DFT (PBEsol) gives Ni2Al [No. 140] a cell volume per atom of 11.9 Å³ per atom.
r2SCAN meta-GGA predicts that Rb3NbO4 [No. 121] (biaxially strained by +1.5% in the (100) plane) has a cell volume per atom of 24.7 Å³ per atom.
r2SCAN meta-GGA gives Li2MgI4 [No. 65] a cell volume per atom of 30.8 Å³ per atom.
DFT-LDA gives GeF4 (germanium tetrafluoride) [No. 217] a cell volume per atom of 13.5 Å³ per atom. Measurements on it find a volume of 16.50 Å³/atom (diffraction).
r²SCAN+rVV10 predicts that Rh7Ag [No. 225] (biaxially strained by +2.4% in the (001) plane) has a cell volume per atom of 14.3 Å³ per atom.
DFT (PBEsol) predicts that In2Ga3AlAs6 [No. 21] (biaxially strained by +1.5% in the (001) plane) has a cell volume per atom of 24.8 Å³ per atom.
DFT-LDA gives Sn3Pb5O8 [No. 107] a cell volume per atom of 18.4 Å³ per atom.
DFT-LDA predicts that YCoIn5 [No. 123] (uniaxially strained by +1.6% along [001]) has a cell volume per atom of 20.9 Å³ per atom.
PET-MAD-S 1.6 (machine-learned potential) predicts that Hf4AlC2Se [No. 187] (biaxially strained by +1.5% in the (0001) plane) has a cell volume per atom of 16.4 Å³ per atom.
EAM (force field) predicts that Fe3Ni4 [No. 146] has a cell volume per atom of 11.2 Å³ per atom.
r2SCAN meta-GGA gives MgZn3O4 [No. 8] a cell volume per atom of 11.9 Å³ per atom.
DFT (PBEsol) gives ZrHf4Co [No. 123] a cell volume per atom of 19.4 Å³ per atom.
PET-OMat-S (machine-learned potential) gives CoCuAuAgSn4 [No. 8] a cell volume per atom of 20.7 Å³ per atom.
PET-OMat-S (machine-learned potential) predicts that LiMgPdSn [No. 129] has a cell volume per atom of 17.7 Å³ per atom. In experiments on LiMgPdSn (F-43m), the volume is 16.54 Å³/atom (diffraction).
DFT (PBEsol) gives In2TeS [P4/mmm] a cell volume per atom of 25.8 Å³ per atom.
SevenNet-0 (machine-learned potential) predicts that Co2Fe5Ni5 [C2/m] has a cell volume per atom of 11.2 Å³ per atom.
DFT (PBEsol) gives V3Se4 [No. 2] (uniaxially strained by +0.75% along [100]) a cell volume per atom of 17.1 Å³ per atom. Measurements on unstrained V3Se4 (C2/m) find a volume of 18.24 Å³/atom (diffraction).
BEEF-vdW predicts that Ca2MnI6 [No. 148] has a cell volume per atom of 42.3 Å³ per atom.
DFT (PBEsol) predicts that GdSH [No. 187] has a cell volume per atom of 15.0 Å³ per atom.
r2SCAN meta-GGA predicts that wurtzite-derived Mg2PN3 (uniaxially strained by +1.5% along [001]) has a cell volume per atom of 10.8 Å³ per atom. When unstrained Mg2PN3 (Cmc21) is measured, the volume is 10.87 Å³/atom (diffraction).
PET-OMat-S+D3(BJ) (machine-learned potential) gives As2SSe2 [No. 166] a cell volume per atom of 21.7 Å³ per atom.
r2SCAN meta-GGA gives MoRh2 [No. 139] a cell volume per atom of 14.3 Å³ per atom.
PET-OMat-S (machine-learned potential) gives CdHgSSe [No. 17] a cell volume per atom of 28.4 Å³ per atom.
r2SCAN meta-GGA gives LiScPb2O6 [No. 146] a cell volume per atom of 12.6 Å³ per atom.
CHGNet 0.3.0 (machine-learned potential) gives IrSn4 [No. 68] (biaxially strained by -3.6% in the (010) plane) a cell volume per atom of 23.8 Å³ per atom. Experiment gives unstrained IrSn4 (I41/acd) a volume of 22.66 Å³/atom (diffraction).
DFT (PBEsol) gives RhAuCu4 [No. 47] a cell volume per atom of 12.7 Å³ per atom.
DFT (PBEsol) gives In4NP2As [No. 156] a cell volume per atom of 23.4 Å³ per atom.
rev-vdW-DF2 predicts that GaSb3S3Te3 [No. 6] (uniaxially strained by -0.5% along [010]) has a cell volume per atom of 27.5 Å³ per atom.
DFT (PBEsol) gives MgSnPAs [No. 24] a cell volume per atom of 26.1 Å³ per atom.
r2SCAN meta-GGA gives Ba3LaAg4 [No. 123] a cell volume per atom of 32.2 Å³ per atom.
PET-OMAD-S (machine-learned potential) predicts that cubic Laves phase ZrCr2 has a cell volume per atom of 14.6 Å³ per atom. Measurements on it find a volume of 15.65 Å³/atom (diffraction).
SevenNet-0 (machine-learned potential) gives Ti3Sn [No. 221] (biaxially strained by +0.8% in the (001) plane) a cell volume per atom of 18.1 Å³ per atom.